Calculated properties

crystal & symmetry & case & measured & method & remark & result \\
\hline
O2 Sn1 Zn1 & P4mm & - & - & PBE+D3 & - & hole mass (harmonic mean over directions) 1.177 m_e \\
Al3PAs2 & P3m1 & - & - & mBJ & - & hole mass (harmonic mean over directions) 0.346 m_e \\
perovskite potassium zinc fluoride & Pm-3m & - & - & DFT-PBEsol & doubtful & hole mass (harmonic mean over directions) 1.130 m_e \\
HfSe2 & - & sheet & - & WC & - & hole mass (harmonic mean over directions) 0.174 m_e \\
SnWO5 & Pmn21 & -3% biaxial strain in the (001) plane & - & vdW-DF2 & doubtful & hole mass (harmonic mean over directions) 2.137 m_e \\
Hg1 Pb1 S2 & P3m1 & - & - & optB88-vdW & - & hole mass (harmonic mean over directions) 0.678 m_e \\
LaBiAl2O6 & I-42m & - & - & DFT-PBEsol & - & hole mass (harmonic mean over directions) 1.207 m_e \\
Al2 Ga1 In1 O6 & R3 & - & - & DFT (LDA) & doubtful & hole mass (harmonic mean over directions) 1.631 m_e \\
Bi2 Mn1 Se2 Te2 & - & two-dimensional crystal & - & DFT (LDA) & - & hole mass (harmonic mean over directions) 0.235 m_e; largest spin moment on one atom 4.237 μB \\
Li2 O6 P1 Sb1 & R-3 & - & - & r2SCAN+rVV10 & - & hole mass (harmonic mean over directions) 2.093 m_e \\
aluminum phosphate & I-4 & - & - & optB88-vdW & - & hole mass (harmonic mean over directions) 4.549 m_e \\
B3 Ga1 N3 P1 & Pmm2 & - & - & PBE+D3(BJ) & doubtful & hole mass (harmonic mean over directions) 0.633 m_e \\
Ge1 Si7 & P-4m2 & - & - & DFT-r2SCAN & - & hole mass (harmonic mean over directions) 0.207 m_e \\
γ-TaNO & - & - & - & DFT-r2SCAN & doubtful & hole mass (harmonic mean over directions) 1.145 m_e \\
Hf1 Mg4 O8 Zr1 & C2/m & cell parameters taken from Mg$_{4}$HfTiO$_{8}$ & - & DFT-PBEsol & doubtful & hole mass (harmonic mean over directions) 1.544 m_e \\
Br4 Ge1 Mg4 & P-43m & - & - & DFT-PBEsol & - & hole mass (harmonic mean over directions) 0.296 m_e \\
B4 zinc oxide & - & - & hole mass 0.59 m_e (wurtzite) & WC & - & hole mass (harmonic mean over directions) 0.403 m_e \\
Hf1 O6 Sn2 Ti1 & Amm2 & +1.2% [001] uniaxial strain & - & revPBE & - & hole mass (harmonic mean over directions) 0.510 m_e \\
BST50 & P4/mmm & - & - & DFT-PBE & doubtful & hole mass (harmonic mean over directions) 1.091 m_e \\
HfZr3O8 & C2/c & - & - & DFT-PBE & doubtful & hole mass (harmonic mean over directions) 1.742 m_e \\
Ge8 S1 Se7 & Cm & -0.75% [010] uniaxial strain & - & GLLB-SC & doubtful & hole mass (harmonic mean over directions) 0.445 m_e \\
Ge1 Si1 & P-3m1 & -3% [0001] uniaxial strain & - & GFN1-xTB (tight binding) & doubtful: the gap is so narrow that the bands may be inverted & hole mass (harmonic mean over directions) 0.251 m_e \\
C4 Fe3 Ru1 & R3 & - & - & DFT (LDA) & doubtful: the gap is so narrow that the bands may be inverted & hole mass (harmonic mean over directions) 1.496 m_e \\
TiGeN2O & Cc & +1.5% shear strain between [001] and [100] & - & WC & - & hole mass (harmonic mean over directions) 1.998 m_e \\
Ba5 P4 & Pnma & - & - & DFT-PBEsol & - & hole mass (harmonic mean over directions) 0.654 m_e \\
demicheleite-(Br) (bismuth sulfobromide) & - & - & - & PBE+D3 & - & hole mass (harmonic mean over directions) 0.729 m_e \\
zincblende aluminum antimonide & - & - & hole mass 0.4 m_e & DFT-PBEsol & - & hole mass (harmonic mean over directions) 0.159 m_e \\
Ge1 Nb1 S8 Si1 Y1 & I-4m2 & - & - & DFT (LDA) & - & hole mass (harmonic mean over directions) 1.036 m_e; shear modulus (Hill average) 35.67 GPa; Young's modulus (Hill average) 94.36 GPa; elastic constant C11 150.8 GPa; elastic constant C12 31.39 GPa \\
titanium orthosilicate & P2 & -3.6% uniaxial deformation along [010], cell otherwise fixed & - & PBEsol+U & doubtful & hole mass (harmonic mean over directions) 2.232 m_e \\
S8 Sn3 Zr1 & R-3m & +1.6% uniaxial deformation along [0001], cell otherwise fixed & - & r2SCAN+D3(BJ)-ATM & doubtful & hole mass (harmonic mean over directions) 0.873 m_e \\
cubic cesium lead bromide & - & +2.4% [110] uniaxial strain & unstrained CsPbBr3 (Pnma): hole mass 0.24 m_e (single crystal, angle-resolved photoelectron spectroscopy) & DFT-PBEsol & - & hole mass (harmonic mean over directions) 0.138 m_e; energy relative to the unstrained cell 1.009 meV/atom; uniaxial stress, positive in tension 0.348 GPa \\
In1 N2 Sc1 & R-3m & - & - & DFT-r2SCAN & - & hole mass (harmonic mean over directions) 0.426 m_e; shear modulus (Hill average) 116.4 GPa; Young's modulus (Hill average) 292.5 GPa; elastic constant C11 397.8 GPa; elastic constant C12 114.7 GPa \\